compound  system  functional  theoretical band-gap energy [eV]  experimental value
rhombohedral chromium(III) chloride  nanosheet, 1-layer-thick film  LDA  1.55  CrCl3 (2D monolayer of edge-sharing CrCl6 octahedra, R-3): band gap = 2.68 eV (monolayer, film, 4.3 K, scanning tunnelling spectroscopy)